1. TaPd (space group #129), Bi$_{\mathrm{Ta}}$, 1 in 16: r²SCAN N(E) within ~0.4 eV of E$_F$ 0.499 states/eV per atom
2. NiAs-type BaO (10$\bar{1}$0), 6.5 Å film: r²SCAN valence band maximum below the vacuum level 2.01 eV; vs experiment: BaO (Fm-3m): ionisation energy = 5 eV (photoemission threshold)
3. MnPt$_2$Cu$_6$ (space group #12): PBEsol (remark: not the ground state) N(E) within ~0.2 eV of E$_F$ 0.376 states/eV per atom, DOS spin polarization near E$_F$ -4.75 %, G$_{Hill}$ 62.80 GPa, Hill Young's modulus E$_H$ 169.3 GPa, largest single-site spin moment (m$_{max}$) 3.471 μ_B, VRH Poisson's ratio 0.347
4. NaAgBi$_2$W$_4$O$_{16}$ (space group #8): PBEsol mixing energy relative to AgBiW$_2$O$_8$ and NaBiW$_2$O$_8$ in the C2/m structure 0.890 meV/atom
5. BiSF (space group #156), 2D sheet, 1 layer: LDA cleaving energy 0.32 J/m²
6. Ba$_2$ZnGa$_4$Ge$_3$ (space group #115), neutral V$_{\mathrm{Ga}}$ (site 2 of 3), 30-atom cell: r²SCAN N(E) within ~0.4 eV of E$_F$ 0.279 states/eV per atom
7. Cu$_2$HgSiSe$_2$Te$_2$ (space group #42), Sb$_{\mathrm{Hg}}$, 1 in 4: r²SCAN substitution energy 1.21 eV
8. SrMg$_6$In$_2$ (space group #123): PBEsol ΔH$_f$ -0.16 eV atom⁻¹
9. HfPt$_2$NiSi$_4$ (space group #6), Ge$_{\mathrm{Si}}$ (next to 2 Ni), 1 in 16: vdW-DF2 (remark: doubtful: it includes the strain energy of another functional's geometry) substitution energy 0.30 eV
10. Al2BP3 (space group Imm2), (100) surface, 5.4 Å film: mTASK valence band maximum below the vacuum level 5.64 eV
11. Ba$_2$Ca$_2$P$_2$O (space group #139): PBEsol volume per atom 24.9 Å^3/atom
12. Heusler MnCo$_2$Si (space group #225), Cd$_{\mathrm{Mn}}$, 12.5% Cd: HSE06 N(E) within ~0.4 eV of E$_F$ 0.203 states/eV per atom, DOS spin polarization near E$_F$ 49.07 %, total magnetic moment per cell 41 μ_B, largest single-site spin moment (m$_{max}$) 3.603 μ_B
13. SrCu3 (space group P63/mmc), (10-10) surface, 10.8 Å film: HSE06 (remark: doubtful) N(E) within ~0.2 eV of E$_F$ 0.345 states/eV per atom
14. InGa$_4$AlSb$_6$ (space group #8), neutral V$_{\mathrm{Sb}}$ (site 1 of 4), 36-atom cell, from the pure elements: PET-OMat-S (machine-learned potential) defect formation energy 2.30 eV
15. Fe$_7$Ni (space group #123): PBEsol+DMFT long-time d-shell moment in the paramagnet (maximum over sites) 1.816 μ_B, largest instantaneous d-shell magnetic moment 2.365 μ_B
16. CuSn$_2$ (space group #62): r2SCAN+SOC N(E) within ~0.4 eV of E$_F$ 0.378 states/eV per atom
17. BaZnCl$_4$ (001) (space group #60), 10.2 Å film: HSE06 mean nearest-neighbour (NN) spacing 2.418 angstrom, slab thickness d between the centres of the outermost atoms 10.11 angstrom, minimum nearest-neighbour distance 2.257 angstrom
18. Ti$_3$Pd$_4$Ag (space group #51), Li$_{\mathrm{Pd}}$ (site 2 of 2), 1 in 16: PET-OMat-S (machine-learned potential) substitution energy 1.11 eV
19. ZrI$_2$Cl (space group #38), neutral I$_{\mathrm{Cl}}$, 32-atom cell, from the pure elements: HSE06+D3(BJ) (remark: doubtful: it includes the strain energy of another functional's geometry) defect formation energy 0.63 eV
20. MgLaNO (space group Pmc21), neutral O vacancy, 32-atom cell, from the pure elements: SevenNet-0 (machine-learned potential) defect formation energy 5.62 eV
21. TiNbAl$_2$ (space group #123), neutral V$_{\mathrm{Nb}}$, 32-atom cell: TPSS N(E) within ~0.4 eV of E$_F$ 0.646 states/eV per atom
22. YMnFeSi$_2$ (100) (space group #119), 5.8 Å film: r²SCAN (remark: doubtful) work function Φ 4.06 eV
23. Fe$_3$PtNi$_4$ (space group #47), neutral V$_{\mathrm{Ni}}$, 32-atom cell, from the pure elements: PBEsol defect formation energy 1.94 eV
24. LiAgHgBr$_4$ (space group #82): r2SCAN+SOC electron effective mass 0.36 m_0
25. ordered Na$_{0.5}$Li$_{0.5}$BeP (11$\bar{2}$0) (space group #164), 9.1 Å film: HSE06 calculated lowest direct bandgap 2.090 eV
26. Nb$_2$WMo$_4$ (space group #160), Mn$_{\mathrm{Mo}}$ (next to 4 Mo and 4 Nb), 1 in 16: r2SCAN+rVV10 N(E) within ~0.4 eV of E$_F$ 0.495 states/eV per atom
27. MgYRh (space group #62), Zn$_{\mathrm{Mg}}$, 1 in 8: mBEEF (remark: doubtful: it includes the strain energy of another functional's geometry) substitution energy -0.14 eV
28. RhZn$_8$ (110) (space group #139), 11.5 Å film: LDA (remark: doubtful) N(E) within ~0.2 eV of E$_F$ 0.343 states/eV per atom
29. La$_4$Ti$_3$O$_{12}$ (space group #148), K$_{\mathrm{La}}$ (6-fold site), 1 in 8: r2SCAN+D3(BJ) calculated widest band gap in the vicinity of the Fermi level 3.157 eV, calculated HOMO-LUMO gap 0.000 eV; vs experiment: undoped La4Ti3O12 (R-3): band gap = 3.95 eV (powder, diffuse reflectance onset)
30. Ni5Ag3 (space group Cmmm): r²SCAN N(E) within ~0.4 eV of E$_F$ 1.058 states/eV per atom, DOS spin polarization near E$_F$ -69.85 %, largest single-site spin moment (m$_{max}$) 0.737 μ_B
31. SnS2 (space group Fd-3m): WC ΔH$_f$ -0.44 eV atom⁻¹; vs experiment: SnS2 (P-3m1): formation enthalpy = -40 kcal/mol, or -0.578 eV/atom (298 K)
32. rutile-type MoO$_2$ (110), 3.5 Å film: r²SCAN N(E) within ~0.2 eV of E$_F$ 0.769 states/eV per atom